First-principles data

Crystal	Space group	Method	Remark	Largest spin moment on one atom [μB]	measured
FeBr2	P42/mnm	PBE+U	not the ground state	3.580	FeBr2 (CdI2-type, P-3m1): ordered moment = 4.4 μB (for Fe)